First-principles data

crystal & space group & functional & result & lab value \\
\hline
NiRuIr$_4$ & Pmmm, no. 47 & DFT (r2SCAN) & largest spin magnetic moment in an atom-centered sphere 0.28 Bohr magnetons & - \\
CoSeO3·2H2O & P21/c & r2SCAN+U & largest spin magnetic moment in an atom-centered sphere 2.62 Bohr magnetons; energy difference E$_{non}$-AM − E$_{AM}$ between the most stable non-altermagnetic and altermagnetic orders -1.4 meV per magnetic atom & - \\
Sc$_7$Si$_2$Te$_2$ & Imm2, no. 44 & DFT (r2SCAN) & largest spin magnetic moment in an atom-centered sphere 0.38 Bohr magnetons & - \\
ZrCrGe & Pnma, no. 62 & DFT (r2SCAN) & largest spin magnetic moment in an atom-centered sphere 2.97 Bohr magnetons; energy difference E$_{non}$-AM − E$_{AM}$ between the most stable non-altermagnetic and altermagnetic orders -191 meV per magnetic atom & - \\
CCTO (CaCu$_3$Ti$_4$O$_{12}$) & - & DFT (r2SCAN) & largest spin magnetic moment in an atom-centered sphere 0.64 Bohr magnetons & ordered moment 0.796 μB (for Cu, 2 K, four-circle neutron diffraction) \\
MnHfTiO$_6$ & P4$_2$nm, no. 102 & r2SCAN+U & largest spin magnetic moment in an atom-centered sphere 2.62 Bohr magnetons; energy difference E$_{non}$-AM − E$_{AM}$ between the most stable non-altermagnetic and altermagnetic orders -4.6 meV per magnetic atom & - \\
MnPd$_6$Sb & P4/mmm, no. 123 & DFT (r2SCAN) & largest spin magnetic moment in an atom-centered sphere 4.27 Bohr magnetons & - \\
K$_2$PuO$_4$ & I4/mmm, no. 139 & r2SCAN+U & largest spin magnetic moment in an atom-centered sphere 1.86 Bohr magnetons & - \\